Computed values

[r2SCAN+U] V3O5F (space group Pc): shortest V–O distance = 1.72 angstrom, shortest V–F distance = 2.07 angstrom
[DFT (r2SCAN)] YCoSi (space group P4/nmm): real part of the relative permittivity at 633 nm = 2.1, imaginary part of the relative permittivity at 633 nm = 15
[DFT (r2SCAN)] Zr4RuZn3 (space group P4/mmm): CIE L* = 80, redness (a*) = -2, CIELAB b* = 5, chroma (C*ab) = 6
[DFT (r2SCAN)] Ba5Pt2Zn5 (space group C2/m): partial DOS of Ba 5d states at EF per eV and Ba atom = 0.93, partial DOS of Pt 5d states at EF per eV and Pt atom = 0.17, partial DOS of Zn 3d states at EF per eV and Zn atom = 0.006
[DFT (r2SCAN)] Mg6RhSb2 (space group P-62m), Sb-121 Mossbauer data: δ(Sb) relative to InSb = 0.54 mm/s, Sb quadrupole interaction eQV_zz = 1.76 mm/s, principal EFG component Vzz at the Sb site = -4.01 ×10²¹ V/m², η of the EFG at Sb = 0.00
[DFT (r2SCAN)] Sr2RhPtIn4 (space group Amm2): reflectance at a wavelength of 450 nm = 48 %, reflectance at a wavelength of 550 nm = 46 %, reflectance at a wavelength of 633 nm = 52 %, reflectance at a wavelength of 650 nm = 55 %
[DFT (r2SCAN)] Na3Tl(NO3)4 (space group R32): calculated bandgap = 3.56 eV
[DFT (r2SCAN)] cubic spinel Zn2GeO4: bulk modulus B = 195 GPa [experimental value: Zn2GeO4 (R-3): bulk modulus = 117.8 GPa (powder, 295 K, synchrotron X-ray diffraction in a diamond anvil cell)]